Computed values

Formula & Symmetry & Case & observed & Functional & Result \\
\hline
zinc-blende GaP & F-43m & (110) surface, 9.6 Å film & bulk GaP (zinc blende, F-43m): band gap 2.26 eV (indirect) & HSE06@PBE & calculated band gap 1.58 eV \\
wurtzite CdTe & P63mc, no. 186 & - & CdTe (wurtzite, P63mc): band gap 1.53 eV (nanostructure, micro-photoluminescence) & DFT (PBEsol) & calculated band gap 0.68 eV \\
PbBi2Se4 & R-3m, no. 166 & nanosheet, N = 2 layers & - & r2SCAN+rVV10 & ionization potential 5.78 eV \\
ordered In0.5Ga0.5As (100) surface & Pmn21, no. 31 & 16.5 Å thick film & - & DFT (r2SCAN) & mean distance to the nearest neighbour 2.489 Å; distance between the film's outermost nuclei 15.29 Å; shortest distance between two atoms 2.406 Å \\
ScIn2Al3N6 & P31m, no. 157 & neutral vacant aluminum site, 36-atom simulation cell, with respect to the elemental phases & - & PET-OMat-S (machine-learned potential) & formation energy 8.53 eV \\
InAlSb2 & P-4m2 & - & - & PBE+D3(BJ) & shear modulus (Hill average) 24.28 GPa; Young's modulus (Hill average) 62.21 GPa; elastic constant C11 85.03 GPa; elastic constant C12 21.47 GPa; elastic constant C13 36.19 GPa; elastic constant C33 68.61 GPa \\
TaS2 & R-3m, no. 166 & - & - & DFT (PBE) & density of states within about 0.2 eV of the Fermi level 0.475 states/eV per atom \\
InAl2As2Sb & Imm2, no. 44 & - & - & PET-OMat-S+D3(BJ) (machine-learned potential) & lowest optical phonon at the zone centre (negative if imaginary) 48.56 cm⁻¹ \\